Calculations on Li₂TaIr₄Al (P4/mmm, no. 123) with r²SCAN yield a bulk modulus of 221 GPa.
With PBEsol, we obtain for Hf₂Ni (I4/mcm, no. 140) a bulk modulus of 143 GPa.
Calculations on ordered W₀.₅Mo₀.₅C (P6̄m2, no. 187) with r²SCAN yield a bulk modulus of 384 GPa. Measurements on W0.5Mo0.5C (alloy, P-6m2) find a bulk modulus of 399.9 GPa (in situ high-pressure XRD).
With r²SCAN, we obtain for Ta5Ni4P4 (I4/m) a bulk modulus of 242 GPa.
Calculations on Tl₃W₄O₁₂ (Im3̄m, no. 229) with r²SCAN yield a bulk modulus of 230 GPa.
Calculations on LiBaN (P6₃/mmc, no. 194) with r²SCAN yield a bulk modulus of 61 GPa.
With r²SCAN, we obtain for Sc₃SnN (Pm3̄m, no. 221) a bulk modulus of 116 GPa.
Calculations on tetragonal rutile SnO₂ with r²SCAN yield a bulk modulus of 207 GPa. When it is measured, the bulk modulus is 218 GPa (rutile, K' assumed 7).
Calculations on alpha-ZrSi (Pnma) with r²SCAN yield a bulk modulus of 149 GPa.
With r²SCAN, we obtain for Ta₅CoSi₂ (I4/mcm, no. 140) a bulk modulus of 214 GPa.
Calculations on LaSBr (Pnma, no. 62) with r2SCAN+rVV10 yield a bulk modulus of 60 GPa.
With r²SCAN, we obtain for Na₃CuTa₂Sb₂O₁₂ (P4₂/n, no. 86) a bulk modulus of 168 GPa.